crystal  symmetry  system  functional  remark  result  expt.
manganese cobalt nitride (Mn2Co2N)  Cmmm, No. 65  H-for-N substitution, 1/5 substitution  HSE03  -  net spin magnetic moment per cell 47.21 Bohr magnetons; maximum atom-resolved spin moment 2.973 Bohr magnetons  -
SnGeSi  Cm  -  DFT-r2SCAN  -  volume per atom 26 Å³/atom  -
AlAs (aluminum arsenide)  I-4m2, No. 119  neutral Cu in an interstitial position, 32-atom supercell at +1.5% equibiaxial strain parallel to (001), As-rich growth conditions  PET-OMat-S (machine-learned potential)  -  ΔE_f 1.4 eV  -
NaLaHfZrO6  Cm, No. 8  -  DFT-PBEsol  -  volume per atom 13 Å³/atom  -
Cu (copper)  -  substitutional Fe dopant, 1/27 substitution  DFT-PBEsol  -  density of states within about 0.4 eV of the Fermi energy 0.477 states/eV per atom  -
MoSSe  P3m1, No. 156  Sb-for-Mo substitution (site 4 of 4), x_Sb = 8.33%  rev-vdW-DF2  -  theoretical occupied-unoccupied gap 0.000 eV  -
rubidium manganese antimonide (RbMnSb)  P4/nmm, No. 129  ε_biaxial = -1.5%, strain plane (001) in the ordered-cell basis  DFT-PBE  -  maximum atom-resolved spin moment 4.102 Bohr magnetons  unstrained RbMnSb (P4/nmm): ordered moment 4.22 μB (powder, for Mn, 9.9 K, neutron diffraction)
niobium vanadium oxide (NbVO4)  I41md, No. 109  -  MACE-MPA-0 (machine-learned potential)  -  shear modulus (VRH average) 77.76 GPa; VRH-averaged elastic modulus E 206.1 GPa; elastic modulus C11 366.1 GPa; elastic modulus C12 53.93 GPa; elastic modulus C13 145.1 GPa; elastic modulus C33 358.2 GPa  -
W2SSe3  C2/m  sheet, 2 layers  GLLB-SC  -  theoretical band gap 2.0 eV  -
GeSnI4  -  isolated sheet  DFT (LDA)  -  electron affinity (EA) 4.3 eV  -
K3Li3PAs  R3m, No. 160  Sn-for-As substitution, 1/4 substitution  DFT-PBE  -  net spin magnetic moment per cell 1 Bohr magnetons; maximum atom-resolved spin moment 0.167 Bohr magnetons  -
tungsten chromium phosphide (WCr2P3)  P-6m2, No. 187  -  DFT-PBE  doubtful: it includes the strain energy of another functional's geometry  formation energy -0.5 eV per atom  -
Ca3SiO  Imma, No. 74  -  DFT-PBEsol  -  length of lattice vector a 6.578 Å; b 9.301 Å; lattice parameter c 6.597 Å  a = 6.67, b = 9.43, c = 6.67 Å (powder X-ray diffraction, on the paper's own axes)
PtFe  -  (110) film, about 8 Å thick  DFT-r2SCAN  -  electron work function 4.9 eV  -
hafnium scandium nitride (HfScN2)  P4/mmm, No. 123  -  PET-MAD-S 1.6 (machine-learned potential)  -  volume per atom 11 Å³/atom  -
CuO (copper(II) oxide)  P42/mmc, No. 131  (101) surface, 10.1 Å thick film  DFT-r2SCAN  -  mean nearest-neighbor separation 1.878 Å; separation of the film's two opposite outermost atomic planes 8.557 Å; minimum distance between any two atoms 1.831 Å  -